Calculated properties

PBEsol run on TiTaSiGe (space group Pmm2, #25), +1.6% biaxial strain in the (010) plane finished: longest Ta–neighbour distance in the first coordination sphere = 3.106 angstrom, out-of-plane strain ε⊥ for the (010) orientation = -1.518 %
vdW-DF-cx run on NbVN₂ (space group Pmm2, #25) finished: DOS within ~0.2 eV of EF = 0.132 states/eV per atom
CHGNet 0.3.0 (machine-learned potential) run on NaCl-type LaAs finished: volume per atom = 29.0 Å^3/atom [experimental value: volume = 28.72 Å³/atom (diffraction)]
PBE+D3(BJ) run on InGaPSb (space group P3m1, #156), -1.2% biaxial strain in the (0001) plane finished: volume per atom = 26.6 Å^3/atom
PBE run on Cs₃Rb₂Br₂I₃ (space group I4/mmm, #139), +0.8% uniaxial strain along [001] finished: volume per atom = 50.6 Å^3/atom
PBEsol run on InC (space group P63/mmc) finished: mass per unit volume = 6.638 g/cc, mean nearest-neighbour (NN) spacing = 2.214 angstrom, a = 3.834 angstrom, unit-cell parameter c = 4.984 angstrom, ⟨dNN⟩ (In site, 5-fold coordination) = 2.325 angstrom
LDA run on Y₂AlSi₂ (space group Immm, #71), +1.5% uniaxial strain along [010] finished: DOS within ~0.2 eV of EF = 0.491 states/eV per atom
PW91 run on HfCu (space group Pm-3m) (remark: doubtful: it includes the strain energy of another functional's geometry) finished: heat of formation = -0.09 eV/atom
PET-OMAD-S (machine-learned potential) run on Ga₂AlBAs₄ (space group P3m1, #156), -3% uniaxial strain along [1-100] finished: volume per atom = 20.1 Å^3/atom
PBEsol run on In4AlGaS6, sheet finished: heat of formation = -0.60 eV/atom
PBE+D3(BJ) run on Hf₃ZrSe₃STe₄ (space group Cm, #8), +1.6% uniaxial strain along [010] finished: DOS within ~0.4 eV of EF = 0.212 states/eV per atom, strain energy Es = 1.440 meV atom⁻¹, uniaxial stress (tension positive) = 1.206 GPa
r2SCAN run on Pb₂HfSnO₆ (space group P4/mmm, #123), at 5 GPa (remark: doubtful) finished: reciprocal of the direction-averaged inverse hole effective mass = 0.524 m0
PBEsol run on CaIn₂Se₄ (space group I4̄2m, #121) (remark: doubtful: it includes the strain energy of another functional's geometry) finished: heat of formation = -0.82 eV/atom
optB88-vdW run on wurtzite MgTe (space group P6₃mc, #186), +1.5% biaxial strain in the (0001) plane, other dimensions held finished: electron effective mass = 0.17 m0
HSE06 run on GeTi₃O₈ (space group P2/m, #10) finished: theoretical bandgap = 3.19 eV
PBEsol run on Sr₂TiMnO₆ (space group P4/mmm, #123), +0.8% biaxial strain in the (001) plane (remark: not the ground state) finished: net magnetic moment μ = 0.30 μB/atom